| crystal | symmetry | system | method | remark | result | observed |
|---|---|---|---|---|---|---|
| Ag5Al | P4/mmm, tetragonal | -0.75% [100] uniaxial strain | HSE06 | - | atomic volume 17 Å³ per atom | - |
| Ca2AuSb | Fm-3m, cubic | - | vdW-DF3-opt2 | - | enthalpy of formation -1.0 eV atom⁻¹ | - |
| ZnTa2O6 (zinc tantalate) | C2, monoclinic | - | HSE06 | - | K_0 113 GPa | - |
| ZrCuAg | I4mm, tetragonal | - | PET-OMAD-S (machine-learned potential) | - | elastic tensor component C11 126.8 GPa; elastic tensor component C12 132.6 GPa; elastic tensor component C13 109.0 GPa; elastic tensor component C33 181.1 GPa; elastic tensor component C44 57.91 GPa | - |
| RaS2 | C2/c, monoclinic | (001) biaxial strain, ε = +1.6% | PBEsol | without LO-TO splitting | maximum zone-center phonon frequency (no LO-TO splitting) 459 cm-1 | - |
| CuZn2Al6 | P-62m, hexagonal | - | r2SCAN+rVV10 | - | atomic volume 15 Å³ per atom | - |
| CdCN2 | R-3m | +0.8% biaxial strain in the (11-20) plane | r2SCAN | - | atomic volume 13 Å³ per atom | unstrained CdCN2 (R-3m): volume 13.10 Å³/atom (diffraction) |
| Pd4Mo | R-3m, rhombohedral | - | HSE06 | - | calculated energy band gap 0.0 eV | - |
| 2H delafossite copper gallium oxide | - | - | PBEsol | - | enthalpy of formation -1.4 eV atom⁻¹ | - |
| MoTlOCl4 | C2, monoclinic | (100) biaxial strain, ε = +1.5% | M05-2X | - | magnetic moment per atom 0.1 μ_B/atom | - |
| LaMnAsO6 | P312, trigonal | - | MS0 | - | orientationally averaged effective hole mass (harmonic average) 2.473 m0; maximum site-projected spin moment 2.702 μB | - |
| Eu3Sn2Se2Te3 | R3m, rhombohedral | - | MACE-MPA-0 (machine-learned potential) | - | elastic tensor component C44 30.95 GPa; ν (Hill average) 0.264; speed of sound (longitudinal, polycrystalline) 3.259 km s⁻¹; v_t (polycrystal) 1.845 km s⁻¹; elastic-constant Debye temperature T_D 192.1 K | - |